{"compound": "Mg2C3", "space_group": "C2/m", "method": "MPB, on r2SCAN with the gap of HSE06", "least pitch of two waveguides at 1550 nm [nm]": 1285}
{"compound": "tetragonal ordered MgSe0.2S0.8 (001) surface", "space_group": "I4/mmm", "method": "r2SCAN", "surface energy [J/m²]": 0.4}
{"compound": "TaRu2", "space_group": "Pnma", "method": "Eliashberg theory (on r2SCAN's linear response, with PBEsol's spin-orbit correction)", "product of λ and the phonons' mean square energy in r2SCAN, with any correction for spin-orbit coupling [meV²]": 165, "logarithmic mean energy of the phonons that couple in r2SCAN, with any correction for spin-orbit coupling [meV]": 17.3}
{"compound": "monoclinic B4NbNi11O20", "space_group": "Pm", "method": "r2SCAN+U", "shear modulus [GPa]": 72, "Young's modulus [GPa]": 190}
{"compound": "orthorhombic GeLi2Te4Tl2", "space_group": "Ibam", "method": "r2SCAN+rVV10", "calculated band gap [eV]": 0.6}
{"compound": "orthorhombic Cd2O4Si", "space_group": "Pnma", "experiment": "Cd2O4Si (Fddd): bulk modulus 119.5 GPa (by diffraction, on a single crystal)", "method": "r2SCAN", "bulk modulus [GPa]": 71}
{"compound": "chalcopyrite Ga2AsP", "space_group": "I-42d", "method": "AMSET without the carriers' screening of phonons (r2SCAN's bands fitted to HSE06's, with spin-orbit coupling)", "mobility of holes at 600 K by AMSET [cm²/(V s)]": 97, "peak power factor with holes at 600 K by AMSET [μW/(cm K²)]": 43.0, "Seebeck coefficient with 10¹⁹ holes per cm³ at 600 K by AMSET [μV/K]": 382, "peak figure of merit with holes at 600 K for an assumed lattice": 1.05, "mobility of holes at 600 K by AMSET along the second-best axis [cm²/(V s)]": 97, "rate at which polar phonons scatter holes in the pure crystal at 600 K [per ps]": 34.5}
{"compound": "Ag2W2O7", "space_group": "P-1", "method": "r2SCAN", "lattice thermal conductivity along a at 300 K by the Boltzmann equation in r2SCAN [W/(m K)]": 1.32, "lattice thermal conductivity along b at 300 K by the Boltzmann equation in r2SCAN [W/(m K)]": 1.07, "lattice thermal conductivity along c at 300 K by the Boltzmann equation in r2SCAN [W/(m K)]": 1.18, "free path beyond which half of the heat is carried at 300 K by the Boltzmann equation in r2SCAN [nm]": 5.7, "mean lattice thermal conductivity with one isotope of each element at 300 K by the Boltzmann equation in r2SCAN [W/(m K)]": 1.15, "share of the heat-carrying phonons' scattering that is by four-phonon collisions at 300 K by the Boltzmann equation in r2SCAN [%]": 19.8}